Computed values

Formula; Space group; System; Functional; Remark; Result; experimental value
NiAs-type manganese(II) selenide; -; -1% biaxial strain in the (0001) plane; PET-OMat-S (machine-learned potential); -; atomic volume 19 A^3/atom; unstrained MnSe (P63mc): volume = 24.70 Å³/atom (diffraction)
BiTlCs2I6; Fm-3m; -; DFT (PBE); -; atomic volume 53 A^3/atom; -
Li4Tl3NaS4; P-43m; -; DFT (PBE); -; atomic volume 25 A^3/atom; -
Zn2CrTe3; Imm2; -; DFT (PBE); -; "unit-cell edge length a 4.330 Å; lattice parameter b 13.21 Å; lattice constant c 6.269 Å; crystallographic density Dx 5.239 g/cm3; average nearest-neighbour interatomic distance 2.678 Å; shortest Te–X distance (X in the first shell) 2.674 Å"; -
HfGeTi2S8; Pmm2; -; r2SCAN+rVV10; -; reciprocal of the direction-averaged inverse hole effective mass 0.414 m₀; -
Ti4HfC2N3; R3m; +1% biaxial strain in the (0001) plane; GFN1-xTB (tight binding); -; "E_strained − E_unstrained 3.028 meV per atom; mean in-plane stress (negative in compression) 4.173 GPa"; -
Mo5W3N8; P-6m2; at 20 GPa; DFT (r2SCAN); -; volumetric change -4.638 %; -
SnSi4; R3m; +1.5% biaxial strain in the (0001) plane, other dimensions held; DFT (PBEsol); -; "E_strained − E_unstrained 5.593 meV per atom; mean in-plane stress (negative in compression) 2.611 GPa"; -
Pb2FeNbO6; Pmm2; spins alternating (010) planes; PBEsol+U; -; magnetic moment 0.0 μ_B/atom; -
Zn3MgO4; P3m1; +1.6% biaxial strain in the (0001) plane, other dimensions held; PBEsol+D3; -; CBM effective mass 0.20 m₀; -
PtZrSe4; P2/c; -1% biaxial strain in the (100) plane; rev-vdW-DF2; -; theoretical band gap 0.4 eV; -
Hf3Mo3C2N4; P3m1; -0.75% biaxial strain in the (11-20) plane; PET-MAD-S 1.6 (machine-learned potential); -; "E_strained − E_unstrained 2.421 meV per atom; mean in-plane stress (negative in compression) -4.474 GPa"; -
Cu2SrBaO4; Amm2; +1.6% uniaxial strain along [100], other dimensions held; MACE-MPA-0 (machine-learned potential); -; "E_strained − E_unstrained 2.144 meV per atom; uniaxial tensile stress (negative in compression) 2.626 GPa"; -
Ge2BiSbTe5; R3m; at 1.5 GPa; rev-vdW-DF2; -; volumetric change -3.961 %; -
W3Mo; Fm-3m; -2% biaxial strain in the (001) plane; PET-MAD-S 1.6 (machine-learned potential); -; atomic volume 15 A^3/atom; -
Bi2Ba; P6/mmm; -; DFT-LDA; doubtful; "average DOS within approximately ±0.2 eV of the Fermi level 0.681 states/eV per atom; ⟨vF⟩ 5.457 10⁵ m/s"; -